GeBiSbSe4 [I-4m2, no. 119] by DFT (LDA) → ρ_calc 6.621 g/cm3, mean nearest-neighbour distance 2.781 angstrom, a 5.675 angstrom, c 11.21 angstrom, mean first-shell distance at the Se site 2.829 angstrom
rock-salt lead monotelluride [Fm-3m, no. 225], +1.2% uniaxial strain along [001] by DFT-PBEsol → ρ_calc 8.275 g/cm3, mean nearest-neighbour distance 3.213 angstrom, shortest Pb–neighbor distance in the first coordination shell 3.213 angstrom, maximum first-shell bond length around lead 3.253 angstrom, mean lateral strain ε_lat -0.041 %; vs experiment: unstrained PbTe (Fm-3m): density = 8.16 g/cm³ (300 K)
marcasite-type ruthenium diphosphide [Pnnm, no. 58] by DFT-r2SCAN → ρ_calc 6.200 g/cm3, mean nearest-neighbour distance 2.272 angstrom, a 5.110 angstrom, unit cell dimension b 5.899 angstrom, c 2.897 angstrom, average P-site bond length (6 nearest neighbors) 2.521 angstrom; vs experiment: density = 6.256 g/cm³ (loellingite, 298 K), a = 5.117, b = 5.891, c = 2.871 Å (diffraction, on the paper's own axes)
Fe2PtCo [Pmm2, no. 25] by DFT-PBEsol → ρ_calc 12.48 g/cm3, mean nearest-neighbour distance 2.553 angstrom, a 3.637 angstrom, unit cell dimension b 3.653 angstrom, c 10.99 angstrom, average Co-site bond length (12 nearest neighbors) 2.572 angstrom
BiSbSe3 [R3m, no. 160] by DFT-r2SCAN → ρ_calc 6.942 g/cm3, mean nearest-neighbour distance 2.837 angstrom, a 4.094 angstrom, c 28.06 angstrom, average Se-site bond length (6 nearest neighbors) 2.982 angstrom
HgF (dimercury difluoride) [F-43m, no. 216] by r2SCAN+D3(BJ) → ρ_calc 8.518 g/cm3, mean nearest-neighbour distance 2.405 angstrom, a 5.553 angstrom, closest interatomic contact involving mercury 2.405 angstrom; vs experiment: HgF (I4/mmm): density = 8.73 g/cm³ (288 K)
2H-CdI2 [P-3m1] by PBE+D3(BJ) → ρ_calc 5.724 g/cm3, mean nearest-neighbour distance 3.001 angstrom, a 4.244 angstrom, c 6.810 angstrom, closest interatomic contact involving cadmium 3.001 angstrom; vs experiment: density = 5.67 g/cm³ (α (C6)), a = 4.24, c = 6.855 Å
AlBN2 [P-6m2, no. 187] by r2SCAN+rVV10 → ρ_calc 2.236 g/cm3, mean nearest-neighbour distance 1.651 angstrom, a 2.860 angstrom, average Al-site bond length (3 nearest neighbors) 1.651 angstrom
FeZnTe2 [P-4m2, no. 115] by DFT-PBEsol → ρ_calc 5.882 g/cm3, mean nearest-neighbour distance 2.564 angstrom, a 4.224 angstrom, c 5.956 angstrom, average Fe-site bond length (4 nearest neighbors) 2.543 angstrom
VSiC2 [P3m1] by DFT-r2SCAN → ρ_calc 3.937 g/cm3, mean nearest-neighbour distance 1.901 angstrom, a 3.110 angstrom, c 10.38 angstrom, average V-site bond length (4 nearest neighbors) 1.943 angstrom
ordered Ta0.25Nb0.75N [Pmm2, no. 25] by DFT-PBEsol → ρ_calc 10.04 g/cm3, mean nearest-neighbour distance 2.206 angstrom, a 2.886 angstrom, unit cell dimension b 2.887 angstrom, c 10.23 angstrom, average N-site bond length (6 nearest neighbors) 2.220 angstrom
ordered In0.5Al0.5N [I-42d, no. 122] by DFT-r2SCAN → ρ_calc 5.539 g/cm3, mean nearest-neighbour distance 1.964 angstrom, a 4.709 angstrom, c 9.183 angstrom, closest interatomic contact involving indium 2.165 angstrom
Pb3SSe2 [P-3m1, no. 164] by DFT-PBE → ρ_calc 7.766 g/cm3, mean nearest-neighbour distance 3.057 angstrom, a 4.340 angstrom, c 10.64 angstrom, average Pb-site bond length (6 nearest neighbors) 3.070 angstrom
Ni4Hg3Si3 [Pm, no. 6] by DFT-PBEsol → ρ_calc 10.34 g/cm3, mean nearest-neighbour distance 2.403 angstrom, unit cell dimension b 3.882 angstrom, c 6.826 angstrom, angle between the a and c axes of the conventional cell 90.74 °, average Hg-site bond length (11 nearest neighbors) 2.854 angstrom
HfRhSn [P-62m, no. 189] by DFT-r2SCAN → ρ_calc 11.75 g/cm3, mean nearest-neighbour distance 2.720 angstrom, a 6.806 angstrom, c 4.229 angstrom, average Sn-site bond length (9 nearest neighbors) 2.812 angstrom; vs experiment: a = 7.318, c = 3.577 Å (Fe2P type)
Mg2HfZrO6 [Amm2, no. 38], at 12 GPa by DFT-PBE → ρ_calc 5.273 g/cm3, mean nearest-neighbour distance 1.946 angstrom, average Mg-site bond length (12 nearest neighbors) 2.800 angstrom
InAlBN3 [P3m1, no. 156] by rev-vdW-DF2 → ρ_calc 5.239 g/cm3, mean nearest-neighbour distance 1.824 angstrom, a 3.042 angstrom, c 15.40 angstrom, average In-site bond length (3 nearest neighbors) 2.056 angstrom
WTeS6 [P4/mmm] by DFT-PBEsol → ρ_calc 3.650 g/cm3, mean nearest-neighbour distance 2.360 angstrom, a 4.822 angstrom, c 9.860 angstrom, average Te-site bond length (6 nearest neighbors) 2.492 angstrom
KPCO [R3m, no. 160] by DFT-PBEsol → ρ_calc 1.539 g/cm3, mean nearest-neighbour distance 1.728 angstrom, a 4.793 angstrom, mean first-shell distance at the P site 1.600 angstrom
Be2C [Fm-3m], +2.4% biaxial strain in the (110) plane by DFT-PBEsol → ρ_calc 2.379 g/cm3, mean nearest-neighbour distance 1.875 angstrom, shortest Be–neighbor distance in the first coordination shell 1.875 angstrom, maximum first-shell bond length around beryllium 1.916 angstrom, out-of-plane strain normal to (110) -0.492 %; vs experiment: unstrained Be2C (Fm-3m): density = 2.44 g/cm³ (given as specific gravity)
B3 aluminium arsenide by DFT (LDA) → ρ_calc 3.761 g/cm3, mean nearest-neighbour distance 2.445 angstrom, a 5.646 angstrom, average As-site bond length (4 nearest neighbors) 2.445 angstrom; vs experiment: density = 3.73 g/cm³ (300 K), a = 5.661 Å (zincblende, 298 K)
ZrSe2 (zirconium(IV) selenide) [P42/nmc, no. 137] by DFT-PBE → ρ_calc 5.682 g/cm3, mean nearest-neighbour distance 2.699 angstrom, a 4.652 angstrom, c 6.730 angstrom, average Se-site bond length (2 nearest neighbors) 2.699 angstrom; vs experiment: ZrSe2 (P-3m1): density = 5.47 g/cm³
Cr2MoO9 [Cmmm, no. 65] by DFT-PBE → ρ_calc 3.475 g/cm3, mean nearest-neighbour distance 1.823 angstrom, a 7.025 angstrom, unit cell dimension b 12.62 angstrom, c 3.708 angstrom, average Cr-site bond length (6 nearest neighbors) 1.823 angstrom
hexagonal Rb3Bi [P63/mmc, no. 194] by DFT-r2SCAN → ρ_calc 3.903 g/cm3, mean nearest-neighbour distance 3.743 angstrom, a 8.399 angstrom, c 6.483 angstrom, average Rb-site bond length (12 nearest neighbors) 4.157 angstrom; vs experiment: a = 6.42, c = 11.46 Å (Na3As type); Rb3Bi (cubic): density = 4.27 g/cm³ (X-ray density)